Computed values

Formula	Space group	System	Method	Remark	Highest-frequency Γ mode without LO–TO splitting [cm-1]	measured
MgNY2	P6_3/mmc	-	DFT-PBEsol	without LO-TO splitting	401	-
Al3LaPd4	R-3m	-	PET-OMat-S (machine-learned potential)	without LO-TO splitting	314	-
AgAlCuSc	F-43m	-	PET-MAD-S 1.6 (machine-learned potential)	without LO-TO splitting	251	-
beta-cristobalite O2Si	I-42d	+1.5% biaxial strain in the (110) plane	DFT-PBEsol	without LO-TO splitting	1109	unstrained O2Si (rutile (stishovite), P42/mnm): highest zone-centre phonon 967 cm⁻¹ (Raman scattering)
PtS3Se3Sn2	Cm	+2% biaxial strain in the (001) plane	rVV10	without LO-TO splitting	292	-
In4Se5S	Pm	on the lattice of Sc4Se5S	DFT-r2SCAN	without LO-TO splitting	310	-
InN3ScY	P3m1	-2.25% biaxial strain in the (10-10) plane	DFT-PBEsol	without LO-TO splitting	609	-
NbPt3	P4/mmm	-	DFT-HSE06	without LO-TO splitting	233	-
As2BaCuSr	Cmc2_1	-	DFT-r2SCAN	doubtful: it relaxed to a cell whose proportions differ from the given one's by over 8%; without LO-TO splitting	218	-
NbO4Y	P2/c	at 2.5 GPa	DFT-PBEsol	without LO-TO splitting	800	NbO4Y (M fergusonite (monoclinic), C2/c) at ambient pressure: highest zone-centre phonon 832 cm⁻¹ (Raman-active modes only, Raman spectroscopy)
Hg3S4Zn	Amm2	on the lattice of ZnHg3Se4	PET-OMAD-S (machine-learned potential)	without LO-TO splitting	249	-
chalcopyrite AlCuS2	I-42d	-1.5% biaxial strain in the (110) plane	DFT-r2SCAN	without LO-TO splitting	453	unstrained AlCuS2 (I-42d): highest zone-centre phonon 446 cm⁻¹ (single crystal, 300 K, Raman scattering)
Ag2O4SiZn	Pc	-1.5% biaxial strain in the (001) plane	DFT-r2SCAN	without LO-TO splitting	938	-
beta-Sn	I41/amd	-1.2% uniaxial strain along [100]	HSE12s	without LO-TO splitting	133	unstrained Sn (beta-Sn, body-centred tetragonal, I41/amd): highest zone-centre phonon 125.1 cm⁻¹ (300 K, Raman scattering)
Ca2F6Sr	P-31m	-	PET-OMat-S (machine-learned potential)	without LO-TO splitting	377	-
Ba2Cu2STeSe	Cm	+2% biaxial strain in the (001) plane	PET-MAD-S 1.6 (machine-learned potential)	without LO-TO splitting	257	-
wurtzite BeO	-	+1.8% shear strain between [11-20] and [0001]	DFT-PBEsol	without LO-TO splitting	872	unstrained BeO (bromellite, P63mc): highest zone-centre phonon 1097 cm⁻¹ (Raman)
SnZn2	Fm-3m	-	DFT-r2SCAN	without LO-TO splitting	142	-
cassiterite (O2Sn)	-	-3% uniaxial strain along [001], other dimensions held	rigid-ion Morse (force field)	without LO-TO splitting	889	unstrained O2Sn (rutile, P42/mnm): highest zone-centre phonon 777 cm⁻¹ (single crystal, B2g mode)
Rb3Bi3Te2SSe3	Cm	-	PET-OMat-S (machine-learned potential)	without LO-TO splitting	185	-
brownmillerite In2O5Sr2	-	+0.8% uniaxial strain along [100]	DFT-PBEsol	without LO-TO splitting	670	-
MnCo2Sn3	Cmmm	-	DFT-r2SCAN	without LO-TO splitting	253	-
AuPtRhZr	Pmmm	-	DFT-r2SCAN	without LO-TO splitting	189	-
Ca5Se4Te	I4/m	-3% biaxial strain in the (001) plane, other dimensions held	r2SCAN+D3(BJ)-ATM	without LO-TO splitting	249	-
BiCsS2	R3m	-	DFT-r2SCAN	without LO-TO splitting	252	-
InAlSe2	C2/c	-	DFT-PBEsol	without LO-TO splitting	406	-
CaLaNi2Si4	Amm2	at 6 GPa	PET-MAD-S 1.6 (machine-learned potential)	without LO-TO splitting	411	-
H5InK2	P4/mmm	-	PBEsol+D3(BJ)	without LO-TO splitting	1497	-
AlV2	I4/mmm	-	DFT-PBEsol	without LO-TO splitting	353	-
Hg2In2Sr	I4/mmm	on the lattice of SrHg2Al2	DFT-HSE06	without LO-TO splitting	173	-
IMgO6Tl	P312	at 16 GPa	DFT-PBEsol	without LO-TO splitting	759	-
NaAgSe	F-43m	-	DFT-PBEsol	without LO-TO splitting	203	-